| compound | space group | system | theory | result | expt. |
|---|---|---|---|---|---|
| ZrSi4C5 | P3m1 | - | HSE06@PBE | calculated band gap 1.87 eV | - |
| zincblende MgSe | - | - | r²SCAN | melting point 1579 K | MgSe (rock salt, Fm-3m): melting point = 1560 K |
| KBaSnNbO6 | F-43m | - | MACE-MPA-0 (machine-learned potential) | lowest optical phonon at the zone centre (negative if imaginary) 111.3 cm⁻¹ | - |
| Ni3Sn2Sb2 | C2/m | +1% biaxial strain in the (100) plane | GGA-PBE | density of states within about 0.2 eV of the Fermi level 0.429 states/eV per atom | - |
| Mg5S2SeTe2 | I-4m2 | - | GGA-PBE | lowest optical phonon at the zone centre (negative if imaginary) 41.06 cm⁻¹; mean electronic relative permittivity 4.886; long-wavelength refractive index (mean over directions) 2.210 | - |
| Cd4V2O7 (cadmium vanadium oxide) | Cmce | - | PBE+U | volume 13.1 Å³/atom | - |
| K2CuFeF6 (potassium copper iron fluoride) | P4/mmm | - | GGA-PBEsol | density of states within about 0.2 eV of the Fermi level 0.355 states/eV per atom; spin polarisation near the Fermi level -67.13 %; largest spin moment on one atom 3.962 μB | - |
| intermetallic MnFe2Ni9 | P-3m1 | uniaxial strain ∥ [1-100]: +1.5% | revTPSS | volume 10.8 Å³/atom | - |
| Li2TaNbO6 (lithium tantalum niobium oxide) | R3 | ε = -3% along [0001], all other strain components zero | optB88-vdW | energy relative to the unstrained cell 7.626 meV/atom; uniaxial stress, positive in tension -7.688 GPa | - |
| C1b MnPtSb | - | - | r²SCAN | volume 20.0 Å³/atom | volume = 19.81 Å³/atom (diffraction) |
| SrRuO3 (strontium ruthenium oxide) | I4/mcm | - | GGA-PBE | net moment 0.33 μB/atom | SrRuO3 (orthorhombic perovskite, Pnma): saturation moment per atom = 0.32 μB (single crystal, magnetization) |
| metacinnabar (HgS) | - | cell parameters taken from CdS | HSE | calculated band gap 0.30 eV | HgS (F-43m): optical gap = 0.54 eV (film, absorption edge from transmission and reflection) |
| intermetallic TiNbCo6 | P4/mmm | uniaxial strain ∥ [001]: +2% | GGA-PBE | density of states within about 0.2 eV of the Fermi level 1.056 states/eV per atom | - |
| Sn2HfS6 (tin hafnium sulfide) | P-3m1 | - | LDA | mean electron mass 0.49 m_e | - |
| Na4MgTe2Cl2 | I4/mmm | uniaxial strain ∥ [110]: -1.5% | GGA-PBE | lowest optical phonon at the zone centre (negative if imaginary) -38.34 cm⁻¹ | - |
| Pb2RuSnO6 (lead ruthenium tin oxide) | P4/mmm | - | GGA-PBE | volume 13.4 Å³/atom | - |
| intermetallic Sr2In2AlPb | P3m1 | uniaxial strain ∥ [1-100]: +3.6% | GGA-PBE | density of states within about 0.2 eV of the Fermi level 0.537 states/eV per atom; energy relative to the unstrained cell 3.627 meV/atom; uniaxial stress, positive in tension 1.000 GPa | - |
| CdHg2ZnS4 (cadmium mercury zinc sulfide) | Amm2 | (100) biaxial strain, ε = +4.5% | Stillinger-Weber (force field) | energy relative to the unstrained cell 34.84 meV/atom; mean in-plane stress, positive in tension 5.036 GPa | - |
| LiAgCl2 | R3m | - | PET-OMat-S+D3(BJ) (machine-learned potential) | energy of formation -1.30 eV/atom | - |
| BiIn3O6 (bismuth indium oxide) | R3 | (11-20) biaxial strain, ε = -2% | MACE-MPA-0 (machine-learned potential) | energy relative to the unstrained cell 6.543 meV/atom; mean in-plane stress, positive in tension -3.798 GPa | - |
| LaNi4Cu | P-6m2 | +1.5% uniaxial strain along [0001] | GGA-PBEsol | volume 14.0 Å³/atom | - |
| IrSi2 | Fm-3m | -2.4% uniaxial strain along [001] | r²SCAN | density 9.020 g/cm³; mean distance to the nearest neighbour 2.459 Å; shortest distance from Si to its first shell of neighbours 2.459 Å; longest distance from Si to its first shell of neighbours 2.459 Å; mean transverse strain 1.143 % | - |
| HCdOCl | P63mc | uniaxial strain ∥ [11-20]: +1.2% | PBE0@PBE | calculated smallest direct gap 4.585 eV | - |
| Sc2InGaO6 | R3 | - | GGA-PBE | mean electron mass 0.48 m_e | - |